Simulation summary

compound & space group & method & electronic permittivity by r2SCAN & measured \\
\hline
perovskite BaSnO3 & - & DFT (r2SCAN) & 4.32 & electronic permittivity 4.3 (cubic perovskite, single crystal, 300 K, spectroscopic ellipsometry) \\
Rb2H2TeSe & C2/m & DFT (r2SCAN) & 3.88 & - \\
LuAgCd3Se5 & P3m1 & DFT (r2SCAN) & 6.76 & - \\
BiCl3 & P6_3/m & DFT (r2SCAN) & 5.25 & - \\
Tl4MoO5 & C2 & DFT (r2SCAN) & 6.49 & - \\
Ag2PtBr6 & P-31m & DFT (r2SCAN) & 10.68 & - \\
Ca2AlTaO6 & P2_1/c & DFT (r2SCAN) & 4.00 & - \\
Sr2HfSnO6 & P2_1/c & DFT (r2SCAN) & 4.00 & - \\
Tl2Hg3SeS3 & Cc & DFT (r2SCAN) & 8.78 & - \\
TlPb2Nb3O10 & Pmc2_1 & DFT (r2SCAN) & 5.36 & - \\
Ba2HfPoO6 & R-3 & DFT (r2SCAN) & 4.95 & - \\
NaAlSe2 & I4/mcm & DFT (r2SCAN) & 5.08 & - \\
CsNbN2 & I-42d & DFT (r2SCAN) & 6.52 & - \\
KAsSe2 & P-1 & DFT (r2SCAN) & 6.29 & - \\
PtGa2Se4 & I4/m & DFT (r2SCAN) & 8.50 & - \\
Li2CaGeO4 & I-42m & DFT (r2SCAN) & 3.12 & - \\
CsTaO3 & R3m & DFT (r2SCAN) & 4.60 & - \\
Ga2GeSe2 & P3m1 & DFT (r2SCAN) & 8.22 & - \\
Ag2CdGeO4 & Pmn2_1 & DFT (r2SCAN) & 5.27 & - \\
corderoite (Hg3S2Cl2) & - & DFT (r2SCAN) & 4.94 & - \\
KSn2Se4 & Cm & DFT (r2SCAN) & 5.74 & - \\
La2O2Se & P-3m1 & DFT (r2SCAN) & 5.16 & - \\
MgGeO3 & Pna2_1 & DFT (r2SCAN) & 3.73 & - \\
RbIO3 & Cc & DFT (r2SCAN) & 2.84 & - \\
Ba2ScHO3 & I4mm & DFT (r2SCAN) & 4.08 & - \\
KSbH2 & C2 & DFT (r2SCAN) & 3.85 & - \\
Rb2Bi2S3F2 & C2/m & DFT (r2SCAN) & 6.50 & - \\
RbHgGeF6 & P-1 & DFT (r2SCAN) & 2.04 & - \\
NbI2Cl3 & Pmn2_1 & DFT (r2SCAN) & 4.13 & - \\
Ac2GeF2 & P-3m1 & DFT (r2SCAN) & 8.47 & - \\
PaPS & P21/c & DFT (r2SCAN) & 17.06 & - \\
NaBBr4 & Cmcm & DFT (r2SCAN) & 2.99 & - \\